Calculated properties

1. ZrBaSb2O8 (P-3m1, #164): HSE (remark: without LO-TO splitting) ω_max(Γ) 940 1/cm
2. zinc-blende cadmium monoxide: HSE calculated band gap 1.00 eV; vs measured: CdO (Fm-3m): optical gap = 2.5 eV (direct)
3. Cu7Rh (P4/mmm, #123): GGA-PBEsol wavenumber of the lowest-lying optical phonon at the Brillouin zone centre (negative if imaginary) 122.3 1/cm, phonon-limited basal-plane resistivity at room temperature 5.860 uOhm cm, ρ_ph(300 K) along c 5.626 uOhm cm, λ_ep 0.155, electron mean free path (EMFP) at room temperature 18.09 nm
4. ordered K0.75Rb0.25Br (Cmmm, #65): r2SCAN+D4 wavenumber of the lowest-lying optical phonon at the Brillouin zone centre (negative if imaginary) 38.36 1/cm, orientationally averaged electronic relative permittivity ε_r,∞ 2.450, long-wavelength refractive index n_∞ averaged over polarisation directions 1.565
5. GaIrMgSr (R3m, #160): HSE (remark: doubtful) mean magnitude of the group velocity on the Fermi surface 5.044 10⁵ m/s
6. zinc-blende gallium monoarsenide: Tersoff (force field) (remark: without LO-TO splitting) ω_max(Γ) 349 1/cm; vs measured: highest zone-centre phonon = 269 cm⁻¹ (far-infrared ellipsometry)
7. InYSe3 (P3m1, #156): mBEEF electron effective mass m* 0.20 m_0
8. cobalt monosilicide (Immm, #71): r²SCAN calculated band gap 0.00 eV